DFT results

crystal & space group & system & experiment & theory & result \\
\hline
trigonal silver thioaluminate & P3m1, No. 156 & - & volume 18.14 Å³/atom (diffraction) & DFT (r2SCAN) & volume per atom 18.3 Å3/atom \\
monoclinic SnTaNbO6 & Cm, No. 8 & biaxial ε∥ = -1%, (001) plane & - & DFT-LDA & strain energy 1.912 meV/atom; mean in-plane stress σ∥ (positive = tensile) -2.213 GPa \\